Calculated properties

PbGeSSe (Pmn2₁, no. 31), applied [001]–[100] shear of +4.5% / LDA / calculated minimum vertical band gap 0.497 eV
ZrNi₃ (Pm3̄m, no. 221), cell parameters taken from TiNi₃ / GGA-PBEsol / Poisson's ratio (Voigt–Reuss–Hill average) 0.333 / longitudinal wave velocity of the polycrystalline aggregate 6.843 km/s / S-wave velocity of the polycrystalline material 3.428 km/s / elastic-constant Debye temperature T_D 510.3 K
cubic perovskite STO, -1.5% biaxial strain parallel to (001) / MACE-MPA-0 (machine-learned potential) / strain energy 6.305 meV per atom / half-trace of the in-plane stress tensor (compression negative) -5.659 GPa
Na₃LiI₄ (P4̄3m, no. 215) / PW91 / hole effective mass m_h* harmonically averaged over directions 1.361 mₑ / Hill-averaged shear modulus G_H 0.57 GPa / Hill Young's modulus E_H 1.69 GPa / c11 12.90 GPa / c12 10.62 GPa
rutile tantalum dioxide (P4₂/mnm, no. 136) / GGA-PBE / volume 12.0 A^3/atom [lab value: TaO2 (I41/a): volume = 11.31 Å³/atom (diffraction)]
ScNbO4 (P-4m2) / SevenNet-l3i5 (machine-learned potential) / volume 10.9 A^3/atom
Mn₂NiAuSb₂ (R3m, no. 160), under an applied pressure of 6 GPa / GGA-PBEsol / net spin moment 1.46 μB/atom
Y3TlZnP4 (P-43m) / GGA-PBE / low-frequency dielectric constant 12.2
Ag₃CdNiSe₄ (P4̄3m, no. 215), uniaxial strain ∥ [001]: -0.5% / LDA / D(E) averaged from about 0.2 eV below to about 0.2 eV above E_F 0.778 states/eV per atom / spin polarization near the Fermi level -0.86 % / largest local spin magnetic moment μ_spin 0.586 μB
fluorite-type Al₂Cu / EAM (force field) (remark: without LO-TO splitting) / highest phonon wavenumber at q = 0 (without LO–TO splitting) 234 cm⁻¹
SnPbGe2Se4 (Pm), +2.25% biaxial strain in the (001) plane, other dimensions held / LDA / calculated bandgap 0.62 eV
AlB₅N₃As₃ (C2, no. 5), cell parameters taken from AlB₅N₃P₃ / PBE+D3(BJ) / mean nearest-neighbour (NN) spacing 1.619 angstrom / average first-shell bond length around the As site 1.981 angstrom
Ti2MoN3 (P-3m1), at 10 GPa / optB86b-vdW / D(E) averaged from about 0.2 eV below to about 0.2 eV above E_F 0.488 states/eV per atom
ReMo₃Se₈ (Imm2, no. 44) / PBE+D3(BJ) / ΔE_f -0.54 eV per atom
Ag₂InSn (Cmmm, no. 65) / PW91 / mean magnitude of the group velocity on the Fermi surface 11.00 10⁵ m/s
TiSi₃O₈ (C2, no. 5) / GGA-PBEsol / ΔE_f -2.91 eV per atom
Zn₄SiS₆ (Cc, no. 9) / HSE06@PBE / calculated bandgap 2.74 eV
RuV₃O₈ (Cmmm, no. 65) / GGA-PBE (remark: doubtful) / lattice parameter a 6.527 angstrom / unit-cell parameter b 6.575 angstrom / lattice constant c 5.643 angstrom / calculated density 5.237 g/cc / mean nearest-neighbour (NN) spacing 1.922 angstrom / shortest O–neighbor distance in the first coordination shell 1.914 angstrom
Ba₂OsGaO₆ (Fm3̄m, no. 225) / GGA-PBEsol (remark: not the ground state) / volume 12.6 A^3/atom
L10 iron platinum (P4/mmm, no. 123), under biaxial strain of +1% in the (001) plane, other dimensions fixed / MEAM (force field) / lowest zone-center optical phonon frequency (negative if imaginary) 167.4 cm⁻¹
Cd2ZnSe3 (I-4m2), +3% biaxial strain in the (001) plane, other dimensions held / PET-OMat-S (machine-learned potential) / strain energy 14.65 meV per atom / half-trace of the in-plane stress tensor (compression negative) 2.644 GPa
SmPd₂Al₂ (I4/mmm, no. 139), cell parameters taken from SmPd₂Ga₂ / GGA-PBE / net spin moment 1.20 μB/atom
Pb₂Ti₂P₃F₃ (Pmmm, no. 47), under biaxial strain of -4.5% in the (001) plane, other dimensions fixed / GGA-PBEsol / mean nearest-neighbour (NN) spacing 2.270 angstrom / shortest Pb–neighbor distance in the first coordination shell 2.817 angstrom / longest center-to-vertex distance in the Pb coordination polyhedron 3.017 angstrom
RuCoPdNi (Pmmm), +3% biaxial strain in the (001) plane / r²SCAN / D(E) averaged from about 0.2 eV below to about 0.2 eV above E_F 0.458 states/eV per atom / spin polarization near the Fermi level -31.04 % / largest local spin magnetic moment μ_spin 2.260 μB
TaNbO₅ (Pm, no. 6), under an applied pressure of 3 GPa / GGA-PBEsol / calculated bandgap 1.85 eV
hafnium oxysulfide (P2₁3, no. 198) / r²SCAN+rVV10 / calculated bandgap 3.25 eV
silver aluminate (P4/mmm, no. 123), cell parameters taken from AgGaO₂ / LDA / mean magnitude of the group velocity on the Fermi surface 2.146 10⁵ m/s
PbBrI, two-dimensional structure / GGA-PBEsol / calculated bandgap 2.63 eV
3C-barium ruthenate / revTPSS / net spin moment 0.39 μB/atom [lab value: saturation moment per atom = 0.16 μB (3C cubic perovskite)]
arsenic tritelluride, two-dimensional structure, under an in-plane biaxial strain of +0.8% / CHGNet 0.3.0 (machine-learned potential) (remark: without LO-TO splitting) / highest phonon wavenumber at q = 0 (without LO–TO splitting) 193 cm⁻¹
diniobium carbide (P3̄m1, no. 164), under an applied pressure of 12 GPa / GGA-PBE / lattice parameter a 3.087 angstrom / lattice constant c 4.907 angstrom / calculated density 8.110 g/cc / mean nearest-neighbour (NN) spacing 2.172 angstrom / shortest Nb–neighbor distance in the first coordination shell 2.172 angstrom / longest center-to-vertex distance in the Nb coordination polyhedron 2.172 angstrom [lab value: Nb2C (Mo2C type, P-3m1) at ambient pressure: a = 3.122, c = 4.964 Å, density = 7.85 g/cm³ (x-ray)]
La2RuVO6 (P4/mmm) / GGA-PBE / net spin moment 0.10 μB/atom